Computed values

* TaGe2 (P6222): r2SCAN mass per unit volume 11.26 g/cm^3, energy relative to competing phases 26 meV atom⁻¹, crystal binding energy relative to isolated atoms 5.44 eV/atom, total DOS at the Fermi energy 0.39 per eV per atom [experiment: density = 11.392 g/cm³ (CrSi2 type, X-ray density)]
* SbNTeO7 (C2): r2SCAN+D4 volume per atom 14.2 Å3/atom
* orthorhombic potassium copper fluoride (KCu<sub>2</sub>F<sub>5</sub>) (Cmmm): harmonic phonons (r2SCAN, with PBEsol's Born charges) r2SCAN frequency of the lowest optical mode at Γ (negative values denote imaginary frequencies) 88 cm^-1, r2SCAN maximum zone-center phonon frequency without the nonanalytic correction 535 cm^-1, r2SCAN frequency of the softest cell-doubling mode (imaginary shown as negative) 41 cm^-1, largest imaginary phonon frequency (r2SCAN, given as negative, 0 if none) 0 cm^-1, max. phonon freq. (r2SCAN) 573 cm^-1, avg. phonon freq. (DFT, r2SCAN) 234 cm^-1
* tetragonal rhodium tin boride (Rh<sub>4</sub>SnB<sub>2</sub>) (I4/mcm), element: Sn: r2SCAN, harmonic r2SCAN frequency of the lowest optical mode at Γ (negative values denote imaginary frequencies) 74 cm^-1, r2SCAN maximum zone-center phonon frequency without the nonanalytic correction 782 cm^-1, r2SCAN frequency of the softest cell-doubling mode (imaginary shown as negative) 55 cm^-1, largest imaginary phonon frequency (r2SCAN, given as negative, 0 if none) 0 cm^-1, max. phonon freq. (r2SCAN) 782 cm^-1, avg. phonon freq. (DFT, r2SCAN) 259 cm^-1
* tetragonal thorium nitride bromide (P4/nmm): r2SCAN+rVV10 VB1–VB2 splitting at the VBM 1.11 eV, minimum interband spacing to the next-higher band over near-edge electron states 0.89 eV, minimum VB1–VB2 splitting over states near the VBM 0.51 eV, energy separation between the CBM and the opposite-spin conduction band edge 0.00 eV, depth of the highest opposite-spin valence state below the valence band maximum 0.00 eV
* ThAs2 (Pnma): r2SCAN+rVV10 spectral width of the hyperbolic region 0.00 eV, CIELAB chroma C*<sub>ab</sub> 4, L* 78, CIELAB a* -4, b* color value (+ yellow, − blue) 0.00, total solar absorptance of a smooth, flat surface 50 %
* monoclinic silver antimony sulfide (C2): rev-vdW-DF2 volume per atom 21.7 Å3/atom [experiment: volume = 23.04 Å³/atom (diffraction)]
* monoclinic Li<sub>2</sub>WO<sub>4</sub>·H<sub>2</sub>O (P2<sub>1</sub>): r2SCAN volume per atom 12.3 Å3/atom